Calculated properties

We ran optB86b-vdW on BiSbTe$_3$ [R3m] (remark: doubtful: it includes the strain energy of another functional's geometry) and found that its formation energy is -0.17 eV/atom.

When Ti$_4$IrAu [P4/mmm] is calculated with r2SCAN, the formation energy is -0.59 eV/atom.

We ran MACE-MPA-0 (machine-learned potential) on InGaAl2Sb4 [P222] and found that its formation energy is 0.04 eV/atom.

We ran r²SCAN+rVV10 on Ni2BiCuIn8 [P422] and found that its formation energy is -0.01 eV/atom.

We ran WC on SnSb$_3$ [Pmm2] (remark: doubtful: it includes the strain energy of another functional's geometry) and found that its formation energy is 0.01 eV/atom.

We ran PBEsol on Ag2Te3 [Fdd2] and found that its formation energy is 0.05 eV/atom.

When SbAuF$_6$ [Fm$\bar{3}$m] is calculated with r2SCAN, the formation energy is -1.96 eV/atom.

When Zr$_3$Ir$_2$PdZnIn$_2$ [Amm2] is calculated with MACE-MPA-0 (machine-learned potential), the formation energy is -0.66 eV/atom.

We ran PBEsol on Ni$_3$In [I4/mmm] and found that its formation energy is -0.08 eV/atom. As measured, Ni3In (P63/mmc) has a formation enthalpy of -47.1 kJ/mol, or -0.122 eV per atom (at 298 K).

We ran r2SCAN on Rb$_2$LaSbTe$_3$S [Pm] and found that its formation energy is -1.26 eV/atom.

We ran SevenNet-0 (machine-learned potential) on SrCaAu$_2$F$_8$ [I422] and found that its formation energy is -2.38 eV/atom.

We ran rev-vdW-DF2 on As$_2$OS$_2$ [C2/m] and found that its formation energy is -0.53 eV/atom.

When Ba$_3$LiMg$_4$ [P4/mmm] is calculated with PBEsol, the formation energy is -0.02 eV/atom.

When Mg4NiPd2Ag [R-3m] is calculated with PET-OMat-S (machine-learned potential), the formation energy is -0.45 eV/atom.

We ran OFR2 on Ta$_2$MoSe$_2$Te$_4$ [P3m1] (remark: doubtful: it includes the strain energy of another functional's geometry) and found that its formation energy is -0.42 eV/atom.

When IrCoCu2Al6 [P3m1] is calculated with r2SCAN, the formation energy is -0.53 eV/atom.

We ran PBEsol on Co$_2$Al$_2$Ge [P$\bar{3}$m1] and found that its formation energy is -0.46 eV/atom.

When Ta$_3$GeN [Cmcm] is calculated with r2SCAN (remark: doubtful: it includes the strain energy of another functional's geometry), the formation energy is -0.69 eV/atom.

When Y$_6$PdIn$_2$ [P$\bar{6}$2m] is calculated with HSE06 (remark: doubtful: it includes the strain energy of another functional's geometry), the formation energy is -0.55 eV/atom.

When CdLaCuAsP [Cm] is calculated with PBEsol, the formation energy is -0.68 eV/atom.

We ran PBEsol on Ta$_2$Ag$_9$Ni [P4/mmm] and found that its formation energy is 0.46 eV/atom.

We ran MS0 on LaBi [Pm$\bar{3}$m] and found that its formation energy is -0.92 eV/atom. When LaBi (NaCl type, Fm-3m) is measured, the formation enthalpy is -53 kcal/mol.

When MnMoO$_4$ [P4/nbm] is calculated with LAK (remark: not the ground state; doubtful: it includes the strain energy of another functional's geometry), the formation energy is -2.24 eV/atom. Measurements on MnMoO4 (C2/m) find a formation enthalpy of -284.8 kcal/mol (298 K, solution calorimetry).

We ran r2SCAN on Sr2RhNiSi2 [P-4m2] and found that its formation energy is -0.65 eV/atom.